L12 tantalum trialuminide by SevenNet-0 (machine-learned potential) (remark: without LO-TO splitting) -> maximum zone-center phonon frequency (no LO-TO splitting) 268 cm⁻¹
Cd6HgTe7 (R3m), uniaxial [0001] strain of +3%, laterally clamped by RPBE -> calculated lowest direct bandgap 0.247 eV
In4Se3S (Cm), -1.5% biaxial strain in the (100) plane by PBE+D3(BJ) -> largest Se–ligand distance in the first coordination shell 2.652 Å, (100) out-of-plane strain 1.168 %
Ti2Pt2SiGe (P-4m2), under biaxial strain of +1.6% in the (001) plane by PET-OMat-S (machine-learned potential) -> total energy per atom referenced to zero strain 5.251 meV per atom, average in-plane stress (tensile positive) 3.010 GPa
cubic barium lead oxide (Pm-3m) by DFT-PBEsol -> bulk elastic modulus 113 GPa
LiNbO2S (Cc), (001) in-plane biaxial strain of +2.25%, no out-of-plane cell relaxation by DFT-PBEsol -> total energy per atom referenced to zero strain 7.897 meV per atom, average in-plane stress (tensile positive) 4.381 GPa
Ga3AlP2Sb2 (I2_12_12_1) by HSE06@PBE -> calculated energy band gap 0.83 eV
wurtzite aluminium nitride (P6_3mc) by DFT-r2SCAN -> volume per atom 10.4 Å^3/atom; vs expt.: volume = 10.43 Å³/atom (diffraction)
caesium peroxide (CsO) (Immm), uniaxial [001] strain of +3%, laterally clamped by GLLB-SC -> calculated energy band gap 4.79 eV
YGaAlN3 (Imm2) by MACE-MPA-0 (machine-learned potential) (remark: without LO-TO splitting) -> maximum zone-center phonon frequency (no LO-TO splitting) 571 cm⁻¹
SnGeSi2O8 (Pm) by B3LYP -> calculated energy band gap 4.13 eV
InGaSbAs3 (P3m1), constrained to the InGaAlAs3 lattice by DFT-PBE -> mean distance to the closest neighbouring atom 2.506 Å, average Sb-site bond length (4 nearest neighbors) 2.680 Å
V2S3Se (P-6m2), under biaxial strain of -1.5% in the (0001) plane by PBE+D3(BJ) -> density of electronic states g(E) within roughly 0.4 eV on either side of the Fermi level 0.552 states/eV per atom, electron spin polarization in an energy window around E_F -14.70 %, largest on-site spin moment 0.699 Bohr magnetons, total energy per atom referenced to zero strain 5.493 meV per atom, average in-plane stress (tensile positive) -3.164 GPa
Nb3CrN4 (C2/m) by MACE-MPA-0 (machine-learned potential) (remark: not the ground state) -> bulk elastic modulus 260 GPa
NaSrNbBiO6 (F-43m) by DFT-PBEsol -> volume per atom 14.3 Å^3/atom
BiPS3, two-dimensional structure by TPSS (remark: doubtful: it includes the strain energy of another functional's geometry) -> heat of formation -0.15 eV per atom
Pb2TiSnO6 (Pmm2), at 8 GPa by DFT-PBEsol -> volume per atom 12.4 Å^3/atom
InAlO3 (P6_3/mmc) by PET-MAD-S 1.6 (machine-learned potential) -> elastic constant C44 125.2 GPa, polycrystalline Poisson's ratio ν (Hill average) 0.290, aggregate compressional wave velocity V_P 7.603 km/s, polycrystalline transverse sound velocity 4.133 km/s, Debye temperature from elastic constants 619.8 K
HgZnTe2 (P-4m2), -2.25% uniaxial strain along [110], other dimensions held by PET-OMat-S+D3(BJ) (machine-learned potential) (remark: without LO-TO splitting) -> maximum zone-center phonon frequency (no LO-TO splitting) 183 cm⁻¹
ZrSi3O8 (R3m), at p = 2 GPa by DFT-PBE -> volume per atom 19.9 Å^3/atom
AlInN2 (R-3m) by DFT-r2SCAN (remark: doubtful: it includes the strain energy of another functional's geometry) -> heat of formation -0.57 eV per atom
Zr2FeCu3 (R-3m), constrained to the Zr2FePt3 lattice by DFT-PBEsol -> magnetic moment 0.11 μB per atom
In3PAs2 (Imm2) by DFT-PBE (remark: doubtful: the gap is so narrow that the bands may be crossed or inverted) -> calculated energy band gap 0.12 eV; vs expt.: In3PAs2 (alloy, F-43m): band gap = 0.7 eV (0 K, transmission edge and photoluminescence)
zinc-blende ZnS (F-43m) by DFT-PBEsol -> heat of formation -0.82 eV per atom; vs expt.: formation enthalpy = -203 kJ/mol (β)
NbTa2O6 (P-3m1) by DFT-r2SCAN (remark: doubtful: it includes the strain energy of another functional's geometry) -> heat of formation -2.56 eV per atom
AlB3N4 (Pmm2) by GFN1-xTB (tight binding) (remark: doubtful: it relaxed to a cell whose proportions differ from the given one's by over 8%) -> volume per atom 11.5 Å^3/atom
PbZnSSe (R3m) by WC -> m_e* 0.43 m0
RuCoPdSi6 (I4mm), under biaxial strain of +2.4% in the (110) plane by DFT-PBE -> (110) out-of-plane strain -3.066 %
Pb5STe4 (R3m) by SCAN (remark: doubtful: it includes the strain energy of another functional's geometry) -> heat of formation -0.24 eV per atom
HfCoIr2Si4 (Pm), +3% biaxial strain in the (001) plane by DFT-PBEsol -> largest Co–ligand distance in the first coordination shell 2.356 Å, (001) out-of-plane strain -3.313 %
Sr2WReO6 (Fm-3m) by SCAN -> density of electronic states g(E) within roughly 0.2 eV on either side of the Fermi level 0.308 states/eV per atom
normal spinel magnesium orthostannate by DFT-r2SCAN -> static k value 9.2; vs expt.: Mg2SnO4 (alloy, Fd-3m): static permittivity = 7.6 (microwave cavity)